Computed values

DFT (PBEsol) gives NaTiS2 in R-3m an elastic stiffness c13 of 39.96 GPa, an elastic stiffness c33 of 111.4 GPa, an elastic stiffness c44 of 40.79 GPa, a Voigt-Reuss-Hill Poisson ratio ν_VRH of 0.242, a polycrystalline longitudinal sound velocity of 6.212 km/s and a S-wave velocity of the polycrystalline material of 3.625 km/s.
DFT (PBEsol) predicts that B3 zinc(II) oxide (remark: without LO-TO splitting) has a maximum zone-center phonon frequency (no LO-TO splitting) of 384 cm-1. Experiment gives ZnO (P63mc) a highest zone-centre phonon of 551.7 cm⁻¹ (single crystal, 10 K, inelastic neutron scattering).
PW91 gives MgZnO2 in P4/mmm (-1.2% biaxial strain in the (001) plane) an elastic strain energy of 2.566 meV atom⁻¹ and a mean in-plane stress σ∥ (positive = tensile) of -3.351 GPa.
DFT (PBEsol) predicts that half-Heusler MgNiSb has an average volume per atom of 18.1 Å^3/atom.